Computed values

PdAu2In4 [R-3m] was studied in HSE06 hybrid DFT, where its lowest q = 0 optical phonon frequency ν_opt (minus sign if imaginary) equals 51.27 cm^-1.

Within GGA-PBEsol, chalcopyrite CuInS2 [I-42d] (-3% biaxial strain in the (100) plane) is found to have a mean atomic volume of 20.3 Å³/atom. In the lab, unstrained CuInS2 (I-42d) shows a volume of 21.04 Å³/atom (diffraction).

BaGeSb [No. 187] was studied in WC (remark: doubtful), where its mean density of states in a window of roughly ±0.2 eV centred on EF equals 0.481 states/eV per atom and its Fermi velocity averaged over the Fermi surface equals 6.194 10⁵ m/s.

Within HSE06 hybrid DFT, Li2TiTeO6 [No. 225] is found to have a strong-absorption onset (α = 10 μm⁻¹) of 4.913 eV, an optical reflectance for 589 nm light of 10.74 %, a refractive index at 589 nm of 1.975, an extinction coefficient at 589 nm of 0.000, a refractive index at 193 nm of 1.542 and an extinction coefficient at 193 nm of 1.085.